DFT results

## Ga5AlP3As3 (Pmm2), -1% uniaxial strain along [001]
GFN1-xTB (tight binding) results
volume: 22.8 Å³ per atom

## α-Ti (P63/mmc)
SevenNet-l3i5 (machine-learned potential) results
lowest optical phonon at the zone centre (negative if imaginary): 89.27 cm⁻¹

## rhombohedral TiWMoC2 (R3m)
PBEsol results
formation energy: -0.28 eV per atom

## Sr2HfTiO6 (P4/mmm), +3% biaxial strain in the (110) plane
PBEsol results
mean electron effective mass: 0.68 electron masses

## LuScSi2O7 (C2)
r2SCAN results
formation energy: -3.47 eV per atom

## ZrScInC (P-6m2)
LDA results
remark: doubtful: it includes the strain energy of another functional's geometry
formation energy: -0.70 eV per atom

## tetragonal barium peroxide (I4/mmm), [001], [100] shear strain component = +5.4%
PBE results
calculated smallest direct gap: 2.332 eV

## Hf3Zr2Se10 (P-3m1), -0.5% biaxial strain in the (0001) plane
PBE+D3(BJ) results
lowest optical phonon at the zone centre (negative if imaginary): 14.52 cm⁻¹

## theta-alumina
PBE results
remark: without LO-TO splitting
highest zone-center phonon frequency: 803 cm⁻¹
experiment: Al2O3 (corundum, R-3c): highest zone-centre phonon = 751 cm⁻¹ (ceramic, Raman backscattering)

## rhombohedral Co3PtSi4 (R3), [0001], [1-100] shear strain component = +3.6%
GFN1-xTB (tight binding) results
energy relative to the unstrained cell: 3.058 meV/atom
shear stress: 2.110 GPa

## monoclinic CuBiBr2I2 (P2/m)
PBE+D3(BJ) results
volume: 31.9 Å³ per atom

## monoclinic nickel diphosphide (C2/c), (100)-plane biaxial strain: -1.6%
PBEsol results
hole mass (harmonic mean over directions): 0.422 m_e
energy relative to the unstrained cell: 10.22 meV/atom
mean in-plane stress, positive in tension: -7.240 GPa

## ilmenite zinc metastannate
SevenNet-l3i5+D3(BJ) (machine-learned potential) results
volume: 11.7 Å³ per atom

## orthorhombic KYIn2P2 (Pmm2), external pressure of 3 GPa
LDA results
volume: 23.3 Å³ per atom

## rhombohedral ScAlN2 (R-3m)
GW (G0W0 from PBE) results
calculated band gap: 2.01 eV

## nickel oxide (NiO), 2D slab, constrained to the SnO lattice
PBEsol results
work function: 4.97 eV

## tetragonal CaCuS2 (P4/mmm)
WC results
volume: 19.3 Å³ per atom

## tetragonal HfSnO4 (P-4m2)
PBE results
remark: doubtful: the cell is unstable against strain in DFT
elastic constant C11: 289.2 GPa
elastic constant C12: 233.1 GPa
elastic constant C13: 63.81 GPa
elastic constant C33: 221.5 GPa
elastic constant C44: -179.8 GPa

## trigonal MgCd3O4 (P3m1)
HSE06@PBE results
calculated smallest direct gap: 1.443 eV

## hexagonal ZrTaN2 (P-6m2)
LDA results
remark: without LO-TO splitting
highest zone-center phonon frequency: 678 cm⁻¹

## rhombohedral InGa3P4 (R3m), (0001)-plane biaxial strain: -1.5%
MS2 results
calculated smallest direct gap: 1.619 eV

## Bi5SbS9, 2D slab, in-plane strain: +3%, biaxial
HSE03 results
ionization potential: 6.60 eV

## orthorhombic Mn2FeNi3 (Pmmm), [010], [100] shear strain component = +4.5%
MEAM (force field) results
remark: doubtful: it relaxed to a cell whose proportions differ from the given one's by over 8%
energy relative to the unstrained cell: 6.044 meV/atom
shear stress: 3.681 GPa

## trigonal LiCuSn2 (P-3m1)
PBE results
density of states within about 0.2 eV of the Fermi level: 0.346 states/eV per atom
mean Fermi velocity: 9.201 10⁵ m/s

## orthorhombic Mg2TlInI8 (Cmmm)
PBEsol results
formation energy: -0.88 eV per atom

## orthorhombic KSbCrO3 (Imm2)
PBEsol results
density of states within about 0.2 eV of the Fermi level: 0.281 states/eV per atom
spin polarisation near the Fermi level: 12.52 %
largest spin moment on one atom: 2.058 μB

## hexagonal LaOs3Pb2 (P6/mmm), external pressure of 3 GPa
PW91 results
density of states within about 0.2 eV of the Fermi level: 1.251 states/eV per atom

## rhombohedral cadmium chloride (CdCl2) (R-3m), (0001)-plane biaxial strain: +1.5%
r²SCAN+D3(BJ) results
remark: without LO-TO splitting
highest zone-center phonon frequency: 230 cm⁻¹

## HfTi2NbSi8 (Amm2)
r²SCAN+rVV10 results
remark: doubtful: it includes the strain energy of another functional's geometry
formation energy: -0.53 eV per atom

## Hf2SnSiO8 (I-4m2), +3% biaxial strain in the (001) plane
LDA results
strain normal to the (001) plane: -1.776 %

## orthorhombic SnFeGe (Ima2), NSP calculation
PBE results
remark: doubtful
density of states within about 0.4 eV of the Fermi level: 0.971 states/eV per atom

## orthorhombic titanium monosilicide (TiSi) (Cmmm), (001)-plane biaxial strain: -3%
PBE results
density of states within about 0.2 eV of the Fermi level: 0.533 states/eV per atom
energy relative to the unstrained cell: 16.87 meV/atom
mean in-plane stress, positive in tension: -6.495 GPa